With DFT-r2SCAN, we obtain for interstitial H in AlTaO4 [C2/m] a single-atom hydrogen binding energy in the host of -1.83 eV, a volume occupied by a single inserted H atom of 3.3 Å3 and a change in total magnetic moment of the cell on adding one H atom of 1 μB.
Calculations on a neutral Se vacancy in Cd3ZnSe4 [P-43m] (Se-rich) with r2SCAN+rVV10 yield an E_form of 2.75 eV.
With DFT-r2SCAN, we obtain for the (110) surface of GdHg [Pm-3m] (remark: on (110), next to Gd) a DFT-r2SCAN reaction barrier for CO2 dissociation from the adsorbed molecular precursor of 1.38 eV and an E_ads(dissociated CO2, adjacent fragments, r2SCAN) of -2.65 eV.
With r2SCAN+rVV10, we obtain for Se [R-3] a shear modulus of 10 GPa and a Young's modulus E of 25 GPa. In the lab, Se (amorphous) shows a Young's modulus of 10 GPa. In the lab, Se (trigonal gray, P3121) shows a shear modulus of 6.6 GPa (polycrystal).
With r2SCAN+rVV10, we obtain for a neutral cadmium vacancy in Ba2 Cd1 Te3 [Pnma] (cadmium chemical potential at its upper limit) an E_form of 2.28 eV.
With DFT-HSE06, we obtain for B1 Nd3 O9 W1 [P63] (remark: 4f levels left out) a computed VBM–CBM gap of 4.96 eV.
Calculations on Ag1 Cs1 Te3 Zr1 [P21/m] with r2SCAN+rVV10 yield a compression modulus of 26 GPa.
Calculations on fluorine at an interstitial site in C3 Si1 Zr4 [P63/mmc] with DFT-r2SCAN yield a volume occupied by a single inserted F atom of 9.7 Å3 and a change in total magnetic moment of the cell on adding one F atom of 0.00 μB.
With DD-r2SCANH with spin-orbit coupling, we obtain for Ga4SnSb2Te [I-42m] an E_g^dir − E_g (DD-r2SCANH) of 0.00 eV.
Calculations on Cs4 O5 Rh1 [P21/m] with DFT-r2SCAN yield a heat of formation of -1.21 eV/atom.
Calculations on wurtzstannite Cu2ZnSnS4 with DFT-HSE06 yield a computed VBM–CBM gap of 1.22 eV.
Calculations on Ge63 W1 [P-43m] with DFT-r2SCAN yield an average volume per atom of 22.9 Å3/atom.
Calculations on AsPO4 [Pnma] (scheme: MBD-FI, parts: layers) with HSE06 without dispersion (on r2SCAN+rVV10's structures) yield an exfoliation energy per unit area from dispersion-uncorrected HSE06 of 27.8 meV/Å².
Calculations on In31 Ni1 Se16 Sn16 [P2] with r2SCAN+rVV10 yield a heat of formation of -0.26 eV/atom.
With DFT-r2SCAN, we obtain for Co5 Fe2 Ni5 [P4/mmm] a heat of formation of -0.07 eV/atom.
Calculations on the (010) surface of Hf15NbC8N8 [P1] with DFT-r2SCAN yield a surface formation energy of 2.35 J/m².
With DFT-r2SCAN, we obtain for Cd3 Cs1 Sn2 [C2/m] a net spin moment of 0.00 μB/atom.
Calculations on ordered Mg0.25Cd0.75Te [P-43m] with evGW0 yield a computed VBM–CBM gap of 2.42 eV.
Calculations on O3 U1 [Pm-3m] with DFT-HSE06 yield a computed lowest direct bandgap of 3.59 eV. As measured, O3 U1 (P21) has a band gap of 2.17 eV (experimental value quoted from Idriss).
With DFT-PBEsol, we obtain for Heusler Ni2ZrGa a mass per unit volume of 8.42 g cm⁻³, an energy relative to competing phases of 54 meV per atom and a Fermi-level density of states of 0.83 per eV per atom.
With r2SCAN+rVV10, we obtain for Ag2InGaSe4 [I-4] a compression modulus of 56 GPa.
With r2SCAN+rVV10, we obtain for the ordered Mg0.5Hg0.5O (01-12) surface [R-3m] an E_vac − E_VBM of 6.08 eV.
With HSEsol, we obtain for Ca7Sc16VSe32 [C2/m] an average volume per atom of 24.4 Å3/atom.
With DFT-r2SCAN, we obtain for Cu1 Sn1 Y1 [P63mc] a net spin moment of 0.00 μB/atom.